First-principles data

| Crystal | Symmetry | Case | Theory | Remark | ω_max(Γ) [cm-1] | experiment |
|---|---|---|---|---|---|---|
| aluminum orthoarsenate (AlAsO4) | No. 65 | - | DFT (PBEsol) | without LO-TO splitting | 826 | - |
| YTaN2O | Fmm2 | - | MACE-MPA-0 (machine-learned potential) | without LO-TO splitting | 931 | - |
| RuNbWV | No. 216 | - | DFT (PBEsol) | without LO-TO splitting | 245 | - |
| silver tetrachloroaluminate (AgAlCl4) | No. 82 | - | PET-OMAD-S+D3(BJ) (machine-learned potential) | doubtful: it relaxed to a cell whose proportions differ from the given one's by over 8%; without LO-TO splitting | 476 | - |
| SnPb3STe3 | No. 160 | uniaxial ε_[0001] = +2%, ε⊥ = 0 | DFT (r2SCAN) | without LO-TO splitting | 183 | - |
| InCoPtSc | No. 216 | - | PET-OMat-S (machine-learned potential) | without LO-TO splitting | 229 | - |
| AlNiMnW | No. 216 | +3% [001]/[110] shear strain | hybrid DFT (HSE06) | without LO-TO splitting | 352 | - |
| Au4PtBa | No. 65 | 4 GPa | HISS | without LO-TO splitting | 183 | - |
| tetragonal potassium metaniobate | - | - | DFT (LDA) | without LO-TO splitting | 567 | KNbO3 (orthorhombic perovskite, Amm2): highest zone-centre phonon 600 cm⁻¹ (ceramic, 300 K, Raman) |
| SnSi2Ge2 | Cm | at 1.5 GPa | PET-OMAD-S (machine-learned potential) | without LO-TO splitting | 398 | - |
| ZnMgO2 | No. 141 | - | rigid-ion Morse (force field) | without LO-TO splitting | 664 | - |
| Co3TaTi4 | No. 123 | - | DFT (r2SCAN) | without LO-TO splitting | 321 | - |
| Al2PSb | No. 160 | - | DFT (PBEsol) | without LO-TO splitting | 427 | - |
| MgK2H3F | No. 71 | - | PET-MAD-S 1.6+D3(BJ) (machine-learned potential) | without LO-TO splitting | 1245 | - |
| PbBrI | No. 166 | 2 GPa | rVV10 | without LO-TO splitting | 145 | - |
| Cd2Hg2ZnSe5 | Cm | - | DFT (r2SCAN) | without LO-TO splitting | 206 | - |
| Ga5PAs3Sb | R3m | - | DFT (r2SCAN) | without LO-TO splitting | 360 | - |
| In5Li | No. 123 | - | PET-OMat-S (machine-learned potential) | without LO-TO splitting | 256 | - |
| lead zirconate titanate 50/50 (Pb2ZrTiO6) | No. 8 | - | HISS | without LO-TO splitting | 748 | - |
| Al4GaN2P3 | No. 119 | (001) in-plane biaxial strain of +1.6%, no out-of-plane cell relaxation | SG4 | without LO-TO splitting | 553 | - |
| NaNCO | No. 160 | - | DFT (PBEsol) | without LO-TO splitting | 2268 | - |
| Zn3BeS2Se2 | No. 6 | - | HISS | without LO-TO splitting | 497 | - |
| B33 NiTi | Cmcm | -1% biaxial strain in the (001) plane | HSEsol | without LO-TO splitting | 275 | - |
| methane (CH4) | No. 15 | 8 GPa | rVV10 | without LO-TO splitting | 3169 | - |
| TaTi2AlB | P4/mmm | - | DFT (PBEsol) | without LO-TO splitting | 743 | - |
| Hf3Te2 | No. 139 | (001) in-plane biaxial strain of +0.75% | rVV10 | without LO-TO splitting | 165 | - |
| Al3Cu3Pt2 | No. 189 | - | EAM (force field) | without LO-TO splitting | 331 | - |
| SiC | P3m1 | -3% uniaxial strain along [11-20] | non-SCC DFTB (tight binding) | without LO-TO splitting | 885 | unstrained SiC (3C (zinc blende), F-43m): highest zone-centre phonon 797.5 cm⁻¹ (292 K, FTIR reflectance) |
| Sc2Cu3Ga | R-3m | - | DFT (PBEsol) | without LO-TO splitting | 286 | - |
| Al2GaScN4 | No. 156 | - | DFT (r2SCAN) | without LO-TO splitting | 785 | - |
| GaBiAg2S4 | No. 82 | at the lattice parameters of Ag2BiGaSe4 | DFT (r2SCAN) | without LO-TO splitting | 287 | - |
| bismuth sesquioxide (Bi2O3) | No. 167 | - | DFT (r2SCAN) | without LO-TO splitting | 534 | - |